BaVN3 [Cmcm] was studied in r²SCAN, where its DOS near EF (about ±0.2 eV) equals 0.179 states/eV per atom. Experimentally, SrCaPb (Pnma) has a = 8.509, b = 5.189, c = 9.74 Å (single crystal, single-crystal X-ray diffraction, on the paper's own axes). SrCaPb [Pnma] was studied in r²SCAN, where its unit cell dimension a equals 8.515 Å, its unit-cell parameter b equals 5.212 Å and its lattice parameter c equals 9.659 Å. Within GGA-PBEsol, TbIr3B2 [P6/mmm] is found to have a unit cell dimension a of 5.418 Å and a lattice parameter c of 3.107 Å. Within r2SCAN+rVV10, a (001)-oriented Au3Ag4 surface [C2/m] (slab thickness = 12.5 Å) is found to have a work function Φ of 4.5 eV. NiPd3Si4 [I4mm] was studied in r²SCAN, where its incompressibility equals 167 GPa. B2 CoAl [Pm-3m] was studied in rSCAN, where its DOS near EF (about ±0.4 eV) equals 0.464 states/eV per atom. a (100)-oriented MnFe2Ni3 surface [C2/m] (slab thickness = 11.1 Å) was studied in r²SCAN, where its work function Φ equals 4.1 eV. A sheet of WSnS4 [Cm] (1 layer) was studied in HSE06, where its work function Φ equals 6.2 eV. Within PET-OMAD-S (machine-learned potential), triclinic RuP4 is found to have a formation energy per atom of -0.5 eV/atom. Within GGA-PBEsol, Ba2GeO4 [P21/m] (remark: doubtful) is found to have a reciprocal of the direction-averaged inverse hole effective mass of 2.484 m_0. The (110) surface of B19 TiPt [Pmma] (8.2 Å film) was studied in HSE06, where its calculated energy band gap equals 0.0 eV. Within GGA-PBEsol, a Sc_Ca center in SrCa2Mg9 [R-3m] (1 out of 8) is found to have a substitution energy E_sub of 0.7 eV.